PbSnO3 [Pm-3m, #221], constrained to the PbTiO3 lattice | PBE | calculated smallest valence-to-conduction band gap at the same k-point: 2.944 eV [expt.: unstrained PbSnO3 (Fd-3m): band gap 2.8 eV (powder, UV-vis diffuse reflectance)]
Hf2N2S [P63/mmc, #194] | PBE | calculated smallest valence-to-conduction band gap at the same k-point: 2.011 eV
In3GaO6 [R3, #146] | PBE+D3 | calculated smallest valence-to-conduction band gap at the same k-point: 1.194 eV
LaLuTa2S8 [Cm] | PBE | calculated smallest valence-to-conduction band gap at the same k-point: 0.758 eV
anatase-type ZrO2, -1.5% (001) biaxial strain | HSE06@PBE | calculated smallest valence-to-conduction band gap at the same k-point: 6.295 eV [expt.: unstrained ZrO2 (monoclinic, P21/c): smallest direct gap 5.3 eV (electron energy loss spectroscopy)]
GaB2N2As [Cm, #8] | PBE0@PBE | calculated smallest valence-to-conduction band gap at the same k-point: 2.418 eV
CdZnO2 [P-4m2, #115], shear strain of +4.5% between the [110] and [001] directions | HSE06 | calculated smallest valence-to-conduction band gap at the same k-point: 1.473 eV
GaAl2As3 [I-4m2, #119] | GW (G0W0 from PBE) | calculated smallest valence-to-conduction band gap at the same k-point: 2.099 eV
zinc blende CdS [F-43m, #216], +2% strain along [001], no Poisson relaxation | PBEsol | calculated smallest valence-to-conduction band gap at the same k-point: 0.946 eV [expt.: unstrained CdS (sphalerite, F-43m): band gap 2.42 eV (298 K)]
BAs [P-6m2, #187] | TASK | calculated smallest valence-to-conduction band gap at the same k-point: 1.173 eV [expt.: BAs (zinc blende, F-43m): smallest direct gap 4.12 eV (300 K, spectroscopic ellipsometry)]
GeSb2Se2Te2 [Pmm2, #25] | HSE06 (remark: doubtful: the step to a band edge, which was taken from another method's bands, may not hold here) | calculated smallest valence-to-conduction band gap at the same k-point: 0.314 eV
InGa2AlO6 [Cm, #8], -0.75% (010) biaxial strain | HSE06@PBE | calculated smallest valence-to-conduction band gap at the same k-point: 3.698 eV
BaAl2HfO6 [P4/mmm] | optB86b-vdW | calculated smallest valence-to-conduction band gap at the same k-point: 2.546 eV
Y3Sc2InN6 [Cm, #8], shear strain of +1.5% between the [100] and [010] directions | RPBE | calculated smallest valence-to-conduction band gap at the same k-point: 1.018 eV
Sb2O5 [P21/c, #14], external pressure of 10 GPa | vdW-DF2 | calculated smallest valence-to-conduction band gap at the same k-point: 0.667 eV
MgFBr [P63/mmc, #194], uniaxial [1-100] strain of +2.4% | PBEsol | calculated smallest valence-to-conduction band gap at the same k-point: 3.838 eV
Ga5Al3Se6S2 [P3m1, #156], +2% (0001) biaxial strain | HSE06@PBE | calculated smallest valence-to-conduction band gap at the same k-point: 1.325 eV
AlN [P63/mmc] | PBEsol | calculated smallest valence-to-conduction band gap at the same k-point: 5.083 eV [expt.: AlN (F-43m): smallest direct gap 5.93 eV (film, spectroscopic ellipsometry)]
ScPb2BiO6 [Amm2, #38], constrained to the ScPb2TaO6 lattice | HSE06 | calculated smallest valence-to-conduction band gap at the same k-point: 0.973 eV
AlF3 [Pm-3m], started as Pm-3m | LDA | calculated smallest valence-to-conduction band gap at the same k-point: 7.975 eV [expt.: AlF3 (R-3c): band gap 11.0 eV (approximate value)]
GaAlB2N4 [Cm], +2.4% biaxial strain in the (001) plane | PBE+D3 | calculated smallest valence-to-conduction band gap at the same k-point: 3.943 eV
AlInGa2S6 [R3, #146], shear strain of +3.6% between the [0001] and [1-100] directions | GLLB-SC | calculated smallest valence-to-conduction band gap at the same k-point: 2.296 eV
rhombohedral BiFeO3 [R3c] | PBE | calculated smallest valence-to-conduction band gap at the same k-point: 1.001 eV
NaH [Fm-3m], -0.75% biaxial strain in the (001) plane | GLLB-SC | calculated smallest valence-to-conduction band gap at the same k-point: 8.661 eV
Pb3STe2 [I4/mmm] | rSCAN | calculated smallest valence-to-conduction band gap at the same k-point: 0.542 eV
AlSb, +4.5% biaxial (111) strain at constant perpendicular cell length | RPBE | calculated smallest valence-to-conduction band gap at the same k-point: 0.421 eV [expt.: unstrained AlSb (F-43m): smallest direct gap 2.3 eV (300 K)]
Ga3PAs2 [Cmc21], on the lattice of Al3PAs2 | r2SCAN | calculated smallest valence-to-conduction band gap at the same k-point: 1.239 eV
MoTe2, sheet, +4.5% uniaxial strain in its plane, at right angles to a shortest lattice vector | PBEsol | calculated smallest valence-to-conduction band gap at the same k-point: 1.055 eV
Pb2ZrTiO6 [R3m], +0.5% biaxial strain in the (0001) plane | LDA | calculated smallest valence-to-conduction band gap at the same k-point: 2.652 eV
ScZnAlO4 [R3m, #160], -2.4% (0001) biaxial strain | PBEsol | calculated smallest valence-to-conduction band gap at the same k-point: 3.176 eV
BaCaW2O8 [I-4, #82] | SCAN | calculated smallest valence-to-conduction band gap at the same k-point: 4.755 eV
WO3 [Pbca, #61] | HSE06@PBE | calculated smallest valence-to-conduction band gap at the same k-point: 3.029 eV [expt.: WO3 (P21/c): smallest direct gap 3.5 eV (direct optical gap, photoelectrochemical)]